Benchmark for KMgP (P4/nmm)

Lattice constant a
- calculated, DFT-PBEsol: 4.42 Å
- calculated, DFT (r2SCAN): 4.442 Å
- measured: 4.446 Å

Lattice constant c
- calculated, DFT-PBEsol: 7.521 Å
- calculated, DFT (r2SCAN): 7.563 Å
- measured: 7.544 Å